Be₂YSi₂ (I4/mmm), ISPIN = 1
functional: r²SCAN
compression modulus: 102 GPa

ZrRhB (P63/mmc)
functional: r²SCAN
net magnetic moment μ: 0.0 Bohr magnetons per atom

Cr2VO6 (P42/mnm)
functional: r2SCAN+U
atomic volume: 10 A^3/atom

Rb2AgFeCl6 (Fm-3m)
functional: HSE
atomic volume: 27 A^3/atom

BaGeN2 (I-42d)
functional: r²SCAN
net magnetic moment μ: 0.0 Bohr magnetons per atom

pyrite-type SiP₂
functional: r2SCAN+rVV10
mass density: 3.20 g cm⁻³
energy above the lowest-energy combination of other phases: -57 meV/atom
crystal binding energy relative to isolated atoms: 4.14 eV per atom
DOS at the Fermi level: 0.12 per eV per atom

AuAgCl₄ (P4/mbm)
functional: rev-vdW-DF2
mass density: 5.16 g cm⁻³

La₃Ca₃Sb₄ (Pmc2₁)
functional: r²SCAN
ΔEf: -1.2 eV per atom

PbCs₂O₃ (Cmcm)
functional: r2SCAN+rVV10
atomic volume: 22 A^3/atom

AgNaCs₂Cl₆ (Fm-3m)
functional: r²SCAN
mass density: 3.49 g cm⁻³
energy above the lowest-energy combination of other phases: 49 meV/atom
crystal binding energy relative to isolated atoms: 2.83 eV per atom

Ti₅Rb₂O₈N₂ (Cm)
functional: r2SCAN+rVV10
net magnetic moment μ: 0.0 Bohr magnetons per atom

FeCoNaO₃ (Cc)
functional: r2SCAN+U
theoretical minimum direct band gap: 2.42 eV

AgF2 (Pna21)
functional: r²SCAN
atomic volume: 14 A^3/atom
measured: AgF2 (Pbca): volume = 13.80 Å³/atom (diffraction)

Cr₂PbK₂O₈ (R-3m)
functional: r²SCAN
net magnetic moment μ: 0.0 Bohr magnetons per atom

AgCsSe (P6₃/mmc)
functional: GGA-PBE
net magnetic moment μ: 0.0 Bohr magnetons per atom

PbSi₂O₅ (Pmn2₁)
functional: GGA-PBE
ΔEf: -2.3 eV per atom

Janus SnSeS (P3m1)
functional: r2SCAN+rVV10
ΔEf: -0.5 eV per atom

CuBeN (I4/mmm)
functional: HSE
net magnetic moment μ: 0.0 Bohr magnetons per atom

Ta₂Mn₂O₉ (P1)
functional: r2SCAN+U
theoretical band-gap energy: 2.5 eV

TiCoLi₄O₆ (C2/m), u: 7.4, double counting: following, kelvin: 600
functional: PBEsol+DMFT at 600 K with U = 7.4 eV, paramagnetic
PM-state E_gap (DMFT): 0.0 eV
largest dynamically screened local magnetic moment along a single axis in the paramagnetic phase (DMFT): 1.0 μ_B
largest DMFT instantaneous on-site magnetic moment (z component): 1.56 μ_B

W₂CeB₆ (Immm)
functional: GGA-PBE
atomic volume: 11 A^3/atom

ReLaC₂ (Cmcm)
functional: r²SCAN
atomic volume: 16 A^3/atom

NbI₄ (P2₁/c)
functional: r2SCAN+rVV10
atomic volume: 36 A^3/atom

In₂ZnPbSe₄ (I222)
functional: r2SCAN+rVV10
ΔEf: -0.6 eV per atom

WAg₂S₄ (I-42m)
functional: r2SCAN+rVV10
net magnetic moment μ: 0.0 Bohr magnetons per atom

CoZrP (Pnma)
functional: r²SCAN
ΔEf: -1.1 eV per atom

NiTlF₆ (P-1)
functional: PBE+U
net magnetic moment μ: 0.1 Bohr magnetons per atom

SOCl₂·H₂O (P2₁), species: H2O
functional: r2SCAN+D4
negative of the reaction energy for H₂O uptake: 0.92 eV per molecule
relative mass taken up as H₂O in the first step: 18.4 %

Li2FeO3 (Cc)
functional: r2SCAN+U
ΔEf: -1.8 eV per atom

Re₃FeO₁₂ (Fd-3)
functional: r2SCAN+U
remark: the magnetic order is undecided
net magnetic moment μ: 0.3 Bohr magnetons per atom

NbO2F (Amm2)
functional: r2SCAN+rVV10
ΔEf: -3.0 eV per atom

H₂O (I4₁/amd)
functional: r2SCAN+rVV10
mass density: 1.64 g cm⁻³
crystal binding energy relative to isolated atoms: 3.57 eV per atom
measured: density = 1.5 g/cm³ (ice VIII, 98 K, quenched, metastable at 1 atm, X-ray diffraction); H2O (hexagonal, P63/mmc): cohesive energy = 3.3365 eV per atom (0 K)